chalcopyrite CuGaSe2 in I-42d
functional: DD-RSH-CAM with spin-orbit coupling
computed band-gap energy: 1.8 eV
measured: band gap 1.7 eV (chalcopyrite, direct)

ilmenite CoMnO₃
functional: r²SCAN
computed band-gap energy: 0.6 eV

hexagonal Li₂O₂ in P6₃/mmc
functional: r²SCAN
computed band-gap energy: 2.8 eV
measured: optical gap 3.0 eV (powder, 295 K, UV/Vis diffuse reflectance)

BaLaMgRuO₆ in I-4
functional: HSE
computed band-gap energy: 2.5 eV

SmCuSn in P63/mmc
functional: r²SCAN
remark: 4f levels left out
computed band-gap energy: 0.0 eV

CsNaAg₂Te₂ in P-3m1
functional: DD-r2SCANH with spin-orbit coupling
computed band-gap energy: 1.6 eV

NbMoS₄ in Pm
functional: rev-vdW-DF2
computed band-gap energy: 0.0 eV

CuNi₂Mn₃(PO₄)₆ in R3
functional: r²SCAN
computed band-gap energy: 0.0 eV

Mo₂RuB₂ in Pnnm
functional: r²SCAN
computed band-gap energy: 0.0 eV

MgTi2O2(PO4)2 in P21/c
functional: r2SCAN0
computed band-gap energy: 6.3 eV
measured: band gap 3.37 eV (powder, diffuse reflectance)

Dy12Ge5S28 in P1
functional: HSE
remark: 4f levels left out
computed band-gap energy: 2.0 eV

CuBe2GaSe4 in I-4
functional: HSE
computed band-gap energy: 2.5 eV

AgCu₂SbTe₄ in I-42m
functional: HSE
computed band-gap energy: 0.0 eV

ScSnH in P-6m2
functional: HSE
computed band-gap energy: 0.0 eV

GaAl3As4 in P-43m
functional: HSE
computed band-gap energy: 1.9 eV
measured: Ga0.25Al0.75As (alloy, F-43m): band gap 2.0 eV (300 K, indirect, Schottky barrier photoresponse)

Ho₄Zr₃O₁₂ in P-1
functional: HSE
remark: 4f levels left out
computed band-gap energy: 5.8 eV

Re₃Os₁₃ in Amm2
functional: r²SCAN
computed band-gap energy: 0.0 eV

ScInS₃ in R3m
functional: HSE
computed band-gap energy: 2.4 eV

Rb₂Se₃ in Cmc2₁
functional: optB86b-vdW
computed band-gap energy: 0.6 eV

NaSrZrSbO₆ in F-43m
functional: r²SCAN
computed band-gap energy: 4.4 eV

CrTiVS4 in Cm
functional: HSE
computed band-gap energy: 1.3 eV

α-SnS
functional: HSE
computed band-gap energy: 1.2 eV
measured: band gap 1.1 eV (herzenbergite, indirect)

orthorhombic Ag₂SO₄
functional: r2SCAN+rVV10
computed band-gap energy: 1.6 eV
measured: optical gap 3.86 eV (at room temperature, by diffuse reflectance, on a polycrystalline sample)

YTi₂Fe₉ in R-3m
functional: r²SCAN
computed band-gap energy: 0.0 eV